Simulation summary

[PBE0] BaGa2Si2O8 (C2/c): theoretical least direct gap = 6.75 eV
[B3LYP] orthorhombic Bi2 I4 O13 (P2_12_12_1, orthorhombic), on the r2SCAN structure: theoretical least direct gap = 4.83 eV
[vdW-DF-cx] MnGeAs2 (I-42d) (remark: in its own antiferromagnetic order): net moment = 0.00 μB/atom
[GGA-PBEsol] rock-salt calcium selenide: volume = 25.3 Å³/atom
[LDA] PbCl2-type tin(II) chloride: lattice constant a = 7.476 Å, lattice constant b = 4.286 Å, lattice constant c = 8.936 Å; vs lab value: a = 7.793, b = 4.43, c = 9.207 Å (diffraction, on the paper's own axes)
[GGA-PBEsol] columbite-type magnesium niobate (remark: of the electrons alone, at long wavelengths): refractive index = 2.22, birefringence = 0.221
[r2SCAN+U] CaMn2O4 marokite: longitudinal speed of sound = 7.08 km/s, transverse speed of sound = 4.13 km/s, Debye temperature = 611 K
[RPBE] zinc-blende silicon carbide (remark: without LO-TO splitting): top optical phonon = 766 cm-1; vs lab value: highest zone-centre phonon 797.5 cm⁻¹ (3C (zinc blende), 292 K, FTIR reflectance)
[PBE0] cubic Hf3N4 (I-43d): theoretical least direct gap = 2.65 eV; vs lab value: band gap 1.8 eV (at an unstated temperature, by x-ray absorption and emission)
[PBE+D3] monoclinic I5 La1 O16 V1 (P2_1/c, monoclinic): volume = 15.4 Å³/atom; vs lab value: volume 15.52 Å³/atom (293 K, diffraction)
[optB86b-vdW] orthorhombic La4Ni3O10 (La4310) (Cmce, orthorhombic): energy of formation = -2.57 eV/atom
[MS2] galena (lead(II) sulfide): elastic constant C33 = 144 GPa, elastic constant C44 = 19.4 GPa, elastic constant C66 = 19.4 GPa; vs lab value: C44 25 GPa (single crystal)
[optB86b-vdW] cubic YbAl2 (ytterbium dialuminide) (Fd-3m, cubic): volume = 19.9 Å³/atom
[PBE0] rhombohedral K3B6O10Cl (KBOC) (R3m, rhombohedral), on the r2SCAN structure: theoretical band gap = 7.69 eV
[LDA] BaGd2CuO5 (Pnma) (remark: of the electrons alone, at long wavelengths): refractive index = 3.03, birefringence = 1.02
[revPBE+D3] η′-Cu6Sn5: lattice constant a = 10.868 Å, lattice constant b = 7.204 Å, lattice constant c = 9.719 Å, cell angle β = 98.69 degrees; vs lab value: a = 11.022, b = 7.282, c = 9.827 Å (on the paper's own axes)
[AM05] tetragonal Ag1 La1 Sb2 (P4/nmm, tetragonal): volume = 25.5 Å³/atom
[r2SCANh] fluorite-type lanthanum dihydride: lattice constant a = 5.666 Å; vs lab value: a = 5.667 Å (fluorite, X-ray diffraction)
[PBE0] orthorhombic BaMgF4 (barium magnesium fluoride) (Cmc2_1, orthorhombic): static permittivity = 11.8; vs lab value: BaMgF4 (Cmc21): static permittivity 10 (film)
[PBE0] cubic cadmium sulphide (F-43m, cubic): lattice constant a = 5.882 Å; vs lab value: a = 5.835 Å (X-ray diffraction)
[r²SCAN] orthorhombic In4Te3 (tetraindium tritelluride) (Pnnm, orthorhombic): energy of formation = -0.40 eV/atom; vs lab value: formation enthalpy -235.5 kJ/mol (powder, 298.15 K, bomb calorimetry of the reaction with Te to InTe)
[r²SCAN] monoclinic B3 K1 O9 Zn4 (P2/c, monoclinic): volume = 12.6 Å³/atom; vs lab value: volume 12.70 Å³/atom (diffraction)
[r2SCANh] W5B21 (P63/m): lattice constant a = 8.953 Å, lattice constant c = 6.329 Å
[G0W0 and the Wannier-Mott model, for the lowest exciton, which may be dark or indirect] tetragonal Cs2 Hg6 S7 (P4_2nm, tetragonal), on the r2SCAN+rVV10 structure (remark: with the binding by the Wannier–Mott model): theoretical optical gap = 1.69 eV; vs lab value: band gap 1.64 eV (direct)
[HSE06+D3] rhombohedral VCl3 (vanadium(III) chloride) (R-3, rhombohedral): theoretical least direct gap = 2.50 eV; vs lab value: VCl3 (R-3): band gap 2.08 eV (film, 1 layer, 4.3 K, scanning tunnelling spectroscopy)
[rev-vdW-DF2] cubic perovskite potassium nickel trifluoride: spin moment of Ni = 1.52 μB; vs lab value: ordered moment 2.2 μB (cubic, for Ni, 4.2 K)
[r2SCAN+rVV10] cubic Cd1 Cu3 O12 Ti4 (Im-3, cubic): lattice constant a = 7.367 Å; vs lab value: a = 7.384 Å (ceramic)
[rVV10] corundum-type V2O3 (R-3c): volume = 10.1 Å³/atom; vs lab value: volume 9.91 Å³/atom (diffraction)
[vdW-DF-cx] orthorhombic Cs2HgCl4 (cesium tetrachloromercurate) (Pnma, orthorhombic): energy of formation = -1.58 eV/atom
[diffusion Monte Carlo] karrooite (MgTi2O5) (Cmcm), on the r2SCAN structure: cohesive energy = 6.22 eV per atom
[r2SCAN0] Cu4O3 (I41/amd): spin moment of Cu = 0.75 μB; vs lab value: ordered moment 0.46 μB (single crystal, for Cu, single-crystal neutron diffraction)
[RPBE] NaMnF3 (Pnma): volume = 14.0 Å³/atom; vs lab value: volume 12.76 Å³/atom (diffraction)